When Y5Sc3P8 (R-3m, No. 166) is calculated with r2SCAN, the mean atomic volume is 21.4 Å³ per atom.

We ran HSE12 on MgGeSbAs (I212121) and found that its mean atomic volume is 27.5 Å³ per atom.

When ordered PtS1.5Se0.5 (Cm, No. 8) is calculated with r2SCAN+D3(BJ)+SOC, the mean atomic volume is 19.3 Å³ per atom.

We ran vdW-DF-cx on Hf4Pt4AlInSb2 (I-4) and found that its mean atomic volume is 20.9 Å³ per atom.

When Hf3Ni2Si2Ge2 (Cm, No. 8) is calculated with PBEsol, the mean atomic volume is 15.2 Å³ per atom.

When W4Ta7Mo5 (P-43m) is calculated with MS-PBEl, the mean atomic volume is 16.4 Å³ per atom.

We ran HSE06 on Sr3CaZr4O12 (P-42m) and found that its mean atomic volume is 13.7 Å³ per atom.

When Sc2SbS (R-3m, No. 166) is calculated with PBEsol, the mean atomic volume is 20.4 Å³ per atom.

When Na2Cu2ZrS4 (C2/m, No. 12) is calculated with PBEsol, the mean atomic volume is 18.0 Å³ per atom.

When Co2PdNiGe8 (C2, No. 5) is calculated with r2SCAN, the mean atomic volume is 15.0 Å³ per atom.

We ran MACE-MPA-0 (machine-learned potential) on antifluorite K2O (Fm-3m) and found that its mean atomic volume is 23.0 Å³ per atom. Experiment gives it a volume of 22.22 Å³/atom (diffraction).

When Zn4Si3GeAs8 (C2) is calculated with r2SCAN, the mean atomic volume is 21.9 Å³ per atom.